First-principles data

1. monoclinic HfZnNa2O4 (C2/m, #12), La-for-Hf substitution, 16.7% La: r²SCAN+rVV10 (remark: doubtful) cell spin magnetic moment 0.333 μB, highest spin magnetic moment among all atomic sites 0.038 μB
2. trigonal CuNiFe (P3m1, #156): PBEsol lattice parameter a 2.483 angstrom, lattice parameter c 6.150 angstrom
3. Ag, (001) film, about 12 Å thick, with Cu for the outermost Ag: revPBE theoretical bandgap 0.00 eV
4. (100) orthorhombic CrCS surface (Pmn2_1, #31), 4.3 Å film: LDA (remark: doubtful: the cell's symmetry or starting geometry may have kept it from a lower structure) surface energy σ 1.35 J m-2
5. MoS2, Sb substituting for S in a sheet, 4.17% Sb: HSE03 (remark: doubtful: the k-mesh, or the interpolation on it, may be too coarse) theoretical largest gap near EF 1.505 eV, theoretical highest occupied to lowest unoccupied eigenvalue gap 0.235 eV
6. CuAu-I ordered GaInAs2, Si-for-As substitution, 1 in 16: RPBE theoretical largest gap near EF 0.391 eV, theoretical highest occupied to lowest unoccupied eigenvalue gap 0.000 eV [measured: undoped Ga0.5In0.5As (alloy, F-43m): band gap 0.81 eV]
7. Co (Fm-3m), (111) surface, 8.1 Å film: PW91 (remark: doubtful: it includes the strain energy of another functional's geometry) surface energy σ 2.04 J m-2 [measured: Co (Fm-3m): mean surface energy 2.282 J/m² (high temperature, near melting point)]
8. Hg2Zn3S5 (R3m): Stillinger-Weber (force field) lowest zone-centre optic mode frequency (negative when imaginary) 38.81 1/cm
9. (110) InP surface, 10.5 Å film: PBE surface energy σ 0.60 J m-2 [measured: surface energy 0.86 J/m² (single crystal, (110) face, indentation bend fracture)]
10. tetragonal GaInAg2Te4 (I-4, #82): PBEsol B0 47 GPa
11. trigonal CdMgTe2 (P3m1, #156), S-for-Te substitution (site 4 of 6), 1 in 18: r2SCAN lattice parameter a 4.576 angstrom, lattice parameter c 22.41 angstrom, average distance from the dopant site to its 4 nearest neighbors 2.574 angstrom, change in cell volume per atom -1.881 %
12. hexagonal AlInS3 (P6_3/mmc, #194): HSE06 theoretical largest gap near EF 2.174 eV, theoretical highest occupied to lowest unoccupied eigenvalue gap 2.174 eV
13. rhombohedral AlAu4 (R-3m, #166), In-for-Al substitution, 1 in 7: PBEsol lattice parameter a 2.998 angstrom, lattice parameter c 32.68 angstrom, average distance from the dopant site to its 12 nearest neighbors 2.897 angstrom, change in cell volume per atom 1.293 %
14. AlN, Ga-for-Al substitution, under +2.4% of biaxial strain in the (0001) plane, 1 in 36: PBEsol substitution energy E_sub 1.76 eV
15. Li (Im-3m): r²SCAN+D3(BJ) B0 14 GPa [measured: bulk modulus 11.6 GPa (experimental value quoted from Kittel's table)]
16. monoclinic HfO2 (P21/c), (001) surface, 5.2 Å film: HSE06@PBE ionization energy 8.32 eV
17. YScAlN3 (P3m1), (11-20) surface, 4.7 Å film: PBE ionization energy 3.37 eV
18. trigonal AlGaNP (P3m1, #156), neutral vacant N site (next to 1 Al and 3 Ga), 36-atom cell, from the pure elements: PBE formation enthalpy 3.01 eV
19. Ga2AlN2As (P3m1), C substituting for N (next to 4 Ga), 1 in 8: MACE-MPA-0 (machine-learned potential) substitution energy E_sub 1.71 eV
20. (010) orthorhombic GaIn2P2As surface (Imm2, #44), 4.2 Å film: PBE+D3(BJ) electron affinity χ 3.89 eV
21. WSTe, neutral S-on-Te antisite in a sheet, 36-atom cell: vdW-DF-cx (remark: doubtful) electron affinity χ 3.34 eV
22. hexagonal VTa2N3 (P-6, #174): LDA density of electronic states g(E) within roughly 0.4 eV on either side of the Fermi level 0.282 states/eV per atom
23. orthorhombic CoTiSi4 (Amm2, #38): LDA density of electronic states g(E) within roughly 0.2 eV on either side of the Fermi level 0.562 states/eV per atom
24. (0001) trigonal Co9NbTa2 surface (P-3m1, #164), 18.9 Å film: PBEsol density of electronic states g(E) within roughly 0.2 eV on either side of the Fermi level 1.280 states/eV per atom